[DFT (PBEsol)] Sc8Ru2ZnCu [I4/mmm]: cell parameter a = 4.531 Å, cell length c = 22.79 Å, density = 4.903 g/cm3, average nearest-neighbour interatomic distance = 2.759 Å
[PBEsol+DMFT] BaPbTiNbO6 [I4/mmm], at 3 GPa: maximum PM-phase persistent d-shell moment = 0.150 Bohr magnetons, maximum equal-time d-shell moment = 1.453 Bohr magnetons, effective mass enhancement = 1.222
[DFT (PBEsol)] BeZn3Se2Te2 [Pmm2]: calculated electronic band gap = 1.36 eV
[r²SCAN+SOC] Cu6Ga [R-3m]: electronic density of states near the Fermi level (within about 0.2 eV) = 0.297 states/eV per atom
[HSE06 hybrid DFT] TlSe-type InGaSe2, under biaxial strain of +3.6% in the (001) plane, other dimensions fixed: calculated smallest valence-to-conduction band gap at the same k-point = 0.562 eV, E_strained − E_unstrained = 11.23 meV/atom, average of the two in-plane principal stresses (tension taken as positive) = 1.740 GPa
[r²SCAN+D3(BJ)] TeSe3O8 [Pm], [010] axis strained by +2%, remaining dimensions unchanged: average nearest-neighbour interatomic distance = 1.721 Å, distance from selenium to the closest atom in its first coordination shell = 1.627 Å, longest center-to-vertex distance in the Se coordination polyhedron = 1.829 Å
[DFT (PBEsol)] CePdAs2 [P4/nmm]: cell parameter a = 3.975 Å, cell length c = 9.781 Å, density = 8.518 g/cm3, average nearest-neighbour interatomic distance = 2.742 Å
[r2SCAN meta-GGA] rock-salt GeSe [Fm-3m]: average volume per atom = 22.1 Å^3/atom; vs experiment: GeSe (Pnma): volume 22.91 Å³/atom (diffraction)
[mBEEF] TiWPt2Si4 [P2/m]: electronic density of states near the Fermi level (within about 0.2 eV) = 0.381 states/eV per atom
[rev-vdW-DF2] AgCN [P6mm]: calculated smallest valence-to-conduction band gap at the same k-point = 2.387 eV
[PBEsol+D3(BJ)] NaAlSe2 [I4/mcm]: B_0 = 39 GPa
[r²SCAN+rVV10] FeC4O4 [Ibam], +2% uniaxial strain parallel to [100]: average lateral strain = -0.270 %
[PET-OMat-S (machine-learned potential)] Nb4VRh5 [P4/mmm], -0.75% (001) biaxial strain: E_strained − E_unstrained = 1.485 meV/atom, average of the two in-plane principal stresses (tension taken as positive) = -2.076 GPa
[HSE06 hybrid DFT] Hg2Zn3Se4Te [R3m], at 6 gigapascals: cell parameter a = 4.091 Å, cell length c = 50.66 Å, density = 7.062 g/cm3, average nearest-neighbour interatomic distance = 2.476 Å, distance from mercury to the closest atom in its first coordination shell = 2.567 Å, longest center-to-vertex distance in the Hg coordination polyhedron = 2.581 Å
[v2-sregTM] SbGaSe2Te [Cm]: calculated electronic band gap = 0.20 eV
[HSE06 hybrid DFT] Al7Sb5As2 [R3m], +2% (0001) biaxial strain: calculated smallest valence-to-conduction band gap at the same k-point = 1.018 eV